First-principles data

Co3Fe3B4O12 (space group R3) was studied in PBE+U, where its lattice parameter a equals 8.291 Å and its unit cell dimension c equals 12.69 Å.

ZnMgO2 (space group P3m1) (-1% biaxial strain in the (0001) plane) was studied in DFT (PBEsol), where its lattice parameter a equals 3.231 Å, its unit cell dimension c equals 15.61 Å, its crystal density equals 4.297 g/cm³, its average nearest-neighbor distance equals 1.966 Å, its shortest O nearest-neighbour distance equals 1.953 Å and its first-shell O bond distance (max.) equals 1.985 Å.

Within DFT (PBEsol), MnFeNi6 (space group Fm-3m) is found to have a lattice parameter a of 7.000 Å, a crystal density of 8.963 g/cm³ and an average nearest-neighbor distance of 2.475 Å.

Pd4GeSi (space group P-6m2) (at 3 GPa) was studied in DFT (PBE), where its lattice parameter a equals 4.239 Å, its unit cell dimension c equals 5.636 Å, its crystal density equals 9.964 g/cm³, its average nearest-neighbor distance equals 2.558 Å, its shortest Si nearest-neighbour distance equals 2.447 Å and its first-shell Si bond distance (max.) equals 2.447 Å.

In experiments on WP2 (alpha, monoclinic OsGe2-type, C2/m), a = 8.49, b = 3.162, c = 7.456 Å (single crystal, single-crystal X-ray diffraction, on the paper's own axes). In experiments on unstrained WP2 (α, C2/m), the density is 9.3 g/cm³. alpha-WP2 (-1.2% uniaxial strain along [001]) was studied in DFT (r2SCAN), where its lattice parameter a equals 8.489 Å, its lattice constant b equals 3.203 Å, its unit cell dimension c equals 7.385 Å, its crystal density equals 9.292 g/cm³, its average nearest-neighbor distance equals 2.380 Å and its shortest W nearest-neighbour distance equals 2.449 Å.

When HfO2 (P21/c) is measured, a = 5.117, b = 5.175, c = 5.291 Å (on the paper's own axes) and the density is 10050 kg/m³ (monoclinic). Within DFT (PBEsol), monoclinic HfO2 is found to have a lattice parameter a of 5.104 Å, a lattice constant b of 5.188 Å, a unit cell dimension c of 5.265 Å, a crystal density of 10.17 g/cm³, an average nearest-neighbor distance of 2.079 Å and a β (conventional cell) of 99.63 °.

TaNb2VO8 (space group Cmm2) (-0.5% biaxial strain in the (001) plane) was studied in DFT (r2SCAN), where its lattice parameter a equals 6.668 Å, its lattice constant b equals 6.729 Å, its unit cell dimension c equals 6.155 Å, its crystal density equals 6.563 g/cm³, its average nearest-neighbor distance equals 1.992 Å and its shortest V nearest-neighbour distance equals 2.019 Å.

Within PBE+U, PtCr7O12 (space group R-3) is found to have a lattice parameter a of 10.36 Å and a unit cell dimension c of 6.527 Å.

Within DFT (PBE), HfZrTi2N4 (space group R3m) (+3% biaxial strain in the (0001) plane) is found to have a lattice parameter a of 3.222 Å, a unit cell dimension c of 29.87 Å, a crystal density of 7.820 g/cm³, an average nearest-neighbor distance of 2.221 Å, a shortest Zr nearest-neighbour distance of 2.273 Å and a first-shell Zr bond distance (max.) of 2.317 Å.

Within DFT (PBE), NiPd2PtGe4 (space group Pm) (-1.5% biaxial strain in the (001) plane) is found to have a lattice parameter a of 5.606 Å, a lattice constant b of 3.578 Å, a unit cell dimension c of 6.290 Å, a crystal density of 9.964 g/cm³, an average nearest-neighbor distance of 2.460 Å and a shortest Pd nearest-neighbour distance of 2.432 Å.

Experiment gives KCl (Fm-3m) a = 6.28 Å (298 K, x-ray diffraction) and a density of 1.98 g/cm³ (sylvine). rock-salt KCl (space group Fm-3m) was studied in DFT (PBE), where its lattice parameter a equals 6.382 Å, its crystal density equals 1.905 g/cm³, its average nearest-neighbor distance equals 3.191 Å and its shortest K–X distance (X any atom) equals 3.191 Å.

ZnMg7O8 (space group P2/m) (+3% biaxial strain in the (010) plane) was studied in DFT (PBE), where its lattice parameter a equals 5.371 Å, its lattice constant b equals 2.976 Å, its unit cell dimension c equals 10.29 Å, its crystal density equals 3.728 g/cm³, its average nearest-neighbor distance equals 2.145 Å and its shortest O nearest-neighbour distance equals 2.134 Å.